Computed values

Within PET-OMat-S (machine-learned potential), Si2GeSn (Fmm2) (+1.5% uniaxial strain along [001], other dimensions held) is found to have an energy difference ΔE with respect to the unstrained lattice of 1.579 meV atom⁻¹ and a uniaxial stress (+ tensile, − compressive) of 1.387 GPa.
Within r²SCAN+rVV10, SrHfF6 (R-3m) is found to have a mean atomic volume of 14 Å³ per atom. In the lab, SrHfF6 (P21/c) shows a volume of 15.94 Å³/atom (293 K, diffraction).
Within DFT-LDA, anduoite (ruthenium diarsenide) (+2% axial strain in the [001] direction) is found to have a mean atomic volume of 16 Å³ per atom. In experiments on unstrained RuAs2 (Pnnm), the volume is 16.61 Å³/atom (diffraction).
NbZr2C (Cmcm) (under biaxial strain of +3% in the (010) plane) was studied in HSEsol, where its lowest optical-branch frequency at the BZ center (negative for an imaginary mode) equals -54.02 cm⁻¹.